Calculated properties

Au3Ag4 (Immm), (010) surface, 10.2 Å film / HSE06 (remark: doubtful: it includes the strain energy of another functional's geometry) / surface energy σ: 0.92 J/m^2
Au5Sn (R32), Mn substituting for Au (next to 9 Au and 3 Sn), 1 in 20 / HSE06 / substitution energy E_sub: -0.76 eV
La₂Cu₂O₅ (P4₂/m), Zr substituting for La (Zr_La), 1/8 substitution / r²SCAN / lattice parameter c: 5.559 Å / relative change in volume per atom: -1.874 %
ScZrSnC (P3̄m1) / r²SCAN+SOC / DOS near E_F (about ±0.4 eV): 0.370 states/eV per atom
Cd₂In₂O₅ (112̄0) (R3m), t_film = 5.3 Å / r²SCAN+D3(BJ) (remark: doubtful: it includes the strain energy of another functional's geometry) / surface energy σ: 1.18 J/m^2
Ti₂Ni₂AlBi (I4̄2d), Nb substituting for Ti (Nb_Ti), 1/8 substitution / HSE06 / calculated widest DOS gap near the Fermi level E_F: 0.651 eV / calculated E_gap (HOMO-LUMO): 0.000 eV
LiCuIn₂Se₄ (I4̄2m), Cd substituting for In (Cd_In), 1/8 substitution / rev-vdW-DF2 (remark: doubtful: it includes the strain energy of another functional's geometry) / substitution energy E_sub: 0.53 eV
BaIn4Bi2 (P42/mnm) / PET-MAD-S 1.6 (machine-learned potential) / c44: 1.91 GPa / VRH Poisson's ratio: 0.435 / longitudinal sound speed in the polycrystalline material: 2.188 km/s / transverse sound velocity v_t of the polycrystalline aggregate: 0.741 km/s / θ_D from elastic constants: 79.00 K
Pb4SnTe5 (I4/mmm) / PBEsol / directionally averaged hole effective mass (harmonic mean): 0.102 m₀ / polycrystalline shear modulus in the Voigt-Reuss-Hill approximation: 27.84 GPa / Young's modulus (Voigt–Reuss–Hill average): 69.30 GPa / c11: 81.22 GPa / c12: 50.68 GPa
Ta₂WGe₃Si₃ (C2) / BEEF-vdW / DOS near E_F (about ±0.4 eV): 0.301 states/eV per atom
ScPdSn (P-62m) / LDA (VWN) / DOS near E_F (about ±0.4 eV): 0.438 states/eV per atom
AgFeRh₄AlGa (I4̄m2) / PBEsol / AgFeRh₄Al₂–AgFeRh₄Ga₂ mixing energy (P4/mmm endmembers as reference): -0.968 meV per atom / VRH Poisson's ratio: 0.342 / longitudinal sound speed in the polycrystalline material: 5.500 km/s / transverse sound velocity v_t of the polycrystalline aggregate: 2.695 km/s / θ_D from elastic constants: 376.6 K
bismuth dioxide (BiO₂) (C2/c), (110) surface, t_film = 15.4 Å / PBEsol+D3(BJ) / vacuum work function: 5.37 eV
NaCNS (110) (Pnma), t_film = 9.6 Å / HSE06 / calculated E_gap: 4.27 eV
Zr2Sn3Se10 (C2/m), sheet, 2 layers / HSE06+D3 / electron affinity (EA): 5.14 eV
CsKCd₂Sb₂ (P3̄m1), Ag substituting for Cd (Ag_Cd), 1/8 substitution / r²SCAN+D4 (remark: doubtful: the moment doesn't fit the electron count, so bands are partly filled on this k-mesh) / total spin moment per cell: 0.555 Bohr magnetons / maximum local spin moment: 0.045 Bohr magnetons
Ba₂CdZnO₂S₂ (P3m1), neutral S-site vacancy (V_S) (next to 3 Zn), cell size N_atoms = 32 / r²SCAN+rVV10+SOC / calculated widest DOS gap near the Fermi level E_F: 1.759 eV / calculated E_gap (HOMO-LUMO): 1.759 eV
Co2Se3 (R-3c) / SevenNet-0 (machine-learned potential) / c44: 29.55 GPa / VRH Poisson's ratio: 0.375 / longitudinal sound speed in the polycrystalline material: 4.468 km/s / transverse sound velocity v_t of the polycrystalline aggregate: 1.999 km/s / θ_D from elastic constants: 263.2 K
AuBe5-type UNi₅ / MACE-MPA-0 (machine-learned potential) / heat of formation: -0.25 eV atom⁻¹ [measured: formation enthalpy -237.2 kJ/mol (295 K, solution calorimetry in liquid aluminium)]
MgAg3ZnGa (P21/m), (001) surface, 8.9 Å film / rMS-RPBEl (remark: doubtful) / vacuum work function: 3.93 eV
MgNb₂Ir₃ (P4/mmm) / PET-OMAD-S (machine-learned potential) / c44: 104.0 GPa / VRH Poisson's ratio: 0.332 / longitudinal sound speed in the polycrystalline material: 4.620 km/s / transverse sound velocity v_t of the polycrystalline aggregate: 2.318 km/s / θ_D from elastic constants: 311.3 K
La2Pd3AuSb4 (P-4m2), neutral Au-on-La antisite, 30-atom cell / HSE12s / DOS near E_F (about ±0.4 eV): 0.298 states/eV per atom
Y₄ScAg₅ (101) (P4/mmm), t_film = 10.3 Å / r²SCAN / surface energy σ: 1.36 J/m^2
Heusler TiPd₂Al (Fm3̄m), Mo substituting for Ti (Mo_Ti), 1/8 substitution / LDA / DOS near E_F (about ±0.4 eV): 0.792 states/eV per atom
Yb2PdPt5 (I4/mmm) / PET-OMat-S (machine-learned potential) / polycrystalline shear modulus in the Voigt-Reuss-Hill approximation: 69.30 GPa / Young's modulus (Voigt–Reuss–Hill average): 182.7 GPa / highest zone-center phonon frequency of the computed cell: 170.6 cm^-1 / YbPt₃–YbPd₃ mixing energy (Pm3̄m endmembers as reference): -7.937 meV per atom / VRH Poisson's ratio: 0.318 / longitudinal sound speed in the polycrystalline material: 3.859 km/s
Li₂HCl (112̄0) (R3̄m), t_film = 15.0 Å / r²SCAN+D3(BJ) / ionization energy: 5.74 eV
V₂MoCr (110) (Fm3̄m), t_film = 12.6 Å / r²SCAN+rVV10 / vacuum work function: 4.84 eV
Ge4S2SeTe (R3m) / r²SCAN / directionally averaged hole effective mass (harmonic mean): 0.488 m₀
RuPtAl₄ (112̄0) (R3̄m), t_film = 6.2 Å / BEEF-vdW / DOS near E_F (about ±0.2 eV): 0.502 states/eV per atom
Ba₂Au₄Sn₃Sb (C222), Ag substituting for Au (Ag_Au) (site 1 of 3), 1/12 substitution / PET-OMat-S (machine-learned potential) / substitution energy E_sub: 0.46 eV
Mg₃Y₃IrPt₂ (101̄0) (P6̄2m), t_film = 18.9 Å / HSE06 / vacuum work function: 3.07 eV
Y2CuAl7 (P4mm), neutral Al vacancy (site 2 of 5), 30-atom cell, from the pure elements / optPBE-vdW (remark: doubtful: it includes the strain energy of another functional's geometry) / E_f: 0.14 eV